DFT results

Formula & Space group & Functional & Bulk modulus [GPa] & experimental value \\
\hline
NiIrSi & F-43m & DFT-r2SCAN & 233 & - \\
Sc$_2$SiSe & I4$_1$/amd, No. 141 & r²SCAN+rVV10 & 84 & - \\
MgNbH4 & P4/mmm & DFT-r2SCAN & 109 & - \\
cubic CaZrF6 & Fm-3m & DFT-r2SCAN & 61 & bulk modulus = 37 GPa (300 K) \\
Mg$_2$ZnN$_2$ & I4/mmm, No. 139 & DFT-r2SCAN & 121 & - \\
NiB & Cmcm & DFT-r2SCAN & 278 & - \\
ZrFe$_5$Si$_3$ & P4/mmm, No. 123 & DFT-r2SCAN & 166 & - \\
Fe5SiO8 & P21/c & r²SCAN+U & 176 & - \\
Sr16V12O39 & P1 & r²SCAN+U & 148 & - \\
Ba$_2$Ru$_3$O$_{10}$ & C2/m, No. 12 & DFT-r2SCAN & 115 & - \\
CsLiMgS$_2$ & I$\bar{4}$m2, No. 119 & DFT-r2SCAN & 29 & - \\
HfNi$_4$As$_2$ & P4$_2$/mnm, No. 136 & DFT-r2SCAN & 191 & - \\
ordered Zr$_{0.5}$Ti$_{0.5}$W$_2$ & F$\bar{4}$3m, No. 216 & DFT-r2SCAN & 224 & - \\
Cu$_2$Cd$_3$P$_{10}$ & R3m, No. 160 & DFT-r2SCAN & 72 & - \\
ordered CdTe$_{0.2}$S$_{0.8}$ & P3m1, No. 156 & r²SCAN+rVV10 & 57 & - \\
CdSnGeAsP & I4$_1$md, No. 109 & r²SCAN+rVV10 & 61 & - \\